Simulation summary

DFT (PBE) run on O7 Si1 V2 in I4̄, #82 finished: net moment = 0.00 μB per atom
DFT (r2SCAN) run on Hg5 Te3 in P3m1, #156 finished: volume = 34.5 Å³ per atom
G0W0@r²SCAN run on Cu3 La3 Sb4 in I4̄3d, #220 finished: calculated excess of the least direct gap over the band gap by G0W0, before the exciton = 0.06 eV
r²SCAN+rVV10 run on Br4 O1 Ti1 Tl2 in P4mm, #99 finished: density = 5.74 g/cm³, energy above competing phases = 52 meV/atom, cohesive energy = 3.80 eV/atom
DFT (r2SCAN) run on As1 Cr1 Mg1 in P4/nmm, #129 finished: density = 4.74 g/cm³, energy above competing phases = 63 meV/atom, cohesive energy = 3.16 eV/atom, states at Fermi level = 0.01 per eV per atom
DFT (r2SCAN) run on CuAlGe2N4 in Pc finished: density = 5.54 g/cm³, energy above competing phases = 61 meV/atom, cohesive energy = 4.74 eV/atom
hybrid DFT (HSE06) run on Cl1 Li3 Nb2 S4 in R3̄m, #166 finished: calculated band gap = 1.44 eV
r²SCANh run on Al1 H1 Pb1 Sr1 in P3̄m1, #164 finished: calculated least direct gap = 1.22 eV, density = 5.78 g/cm³, energy above competing phases = 15 meV/atom
r²SCAN+rVV10 run on LiHCO₃·H₂O in P1, #1 finished: net moment = 0.00 μB per atom
DFT (PBE) run on Ag1 As1 Cs2 in Cmcm, #63 finished: net moment = 0.00 μB per atom
DFT (r2SCAN) run on Co2 S3 in C2/m, #12 finished: volume = 15.2 Å³ per atom
r²SCAN+rVV10 run on Tl2VBr4F2 in I4/mmm finished: volume = 26.0 Å³ per atom
r²SCAN+rVV10 run on LiAgAl2Te4 in I-42m finished: net moment = 0.00 μB per atom
DFT (r2SCAN) run on Sr3Nb2O8 in R-3m finished: volume = 15.7 Å³ per atom
hybrid DFT (HSE06) run on Cs3SrAlSn3 in Cmc21 finished: calculated least direct gap = 1.24 eV
DFT (r2SCAN) run on Mo1 O3 Tl1 in P4mm, #99 finished: energy above competing phases = 150 meV/atom
DFT (r2SCAN) run on Co2 K1 Se2 in I4/mmm, #139 finished: largest atomic moment = 0.63 μB, magnetisation = 0.14 T [measured: ordered moment = 0.6 μB (for Co, give or take 0.1, at 3.5 K, by neutron diffraction, on a powder)]
DFT (PBE) run on La1 Sn1 in I4₁/amd, #141 finished: volume = 32.4 Å³ per atom
DFT (PBE) run on Ca5Ni2B3N5 in P4mm finished: net moment = 0.00 μB per atom
DFT (PBE) run on Ag1 Cr1 F6 Ni1 in R3, #146 finished: volume = 13.3 Å³ per atom
r²SCAN+U run on F12 Fe3 Li2 Ni1 in Cmm2, #35 finished: volume = 11.1 Å³ per atom
hybrid DFT (HSE06) run on Cs1 Sb2 in C2/m, #12 finished: calculated least direct gap = 1.26 eV
DFT (r2SCAN) run on B2 C1 Ti2 in P6₃/mmc, #194 finished: density = 4.67 g/cm³, energy above competing phases = 16 meV/atom, cohesive energy = 6.92 eV/atom, states at Fermi level = 0.11 per eV per atom
PET-MAD run on Lu1 Pt1 Sn1 in F4̄3m, #216, temperature: 1200 finished: mean linear thermal expansion from 300 K to 1200 K in dynamics under a universal potential = 13.3 10⁻⁶/K, largest less least expansion among the cell's axes, from 300 K to 1200 K, in dynamics under a universal potential = 0.0 10⁻⁶/K
hybrid DFT (HSE06) run on ilmenite NaBiO₃ finished: bulk modulus in HSE06 = 67 GPa, shear modulus in HSE06 = 30 GPa, Young's modulus in HSE06 = 78 GPa
r²SCAN+U+rVV10 run on Cr1 F2 O1 in C2/c, #15 finished: volume = 11.0 Å³ per atom
DFT (PBEsol) run on Li4 S4 Si1 in P4₂/nmc, #137 finished: density = 1.79 g/cm³ [measured: Li4 S4 Si1 (orthorhombic, Pnma): density = 1.864 g/cm³ (calculated from X-ray cell)]
hybrid DFT (HSE06) run on Ba4Cd3O4S3 in P63mc finished: calculated least direct gap = 3.07 eV
DFT (r2SCAN) run on Ga1 Mn1 Si1 in P4/nmm, #129 finished: net moment = 0.00 μB per atom
DD-RSH-CAM run on SrI2-type CaCl₂ finished: calculated excess of the least direct gap over the band gap by DD-RSH-CAM = 0.00 eV
DFT (r2SCAN) run on MnRuP in P4/nmm finished: density = 7.11 g/cm³, energy above competing phases = 85 meV/atom, cohesive energy = 4.88 eV/atom, states at Fermi level = 0.41 per eV per atom
DFT (PBE) run on Au1 Ge1 Y1 in P6₃/mmc, #194 finished: volume = 21.6 Å³ per atom [measured: Au1 Ge1 Y1 (P63mc): volume = 20.52 Å³/atom (diffraction)]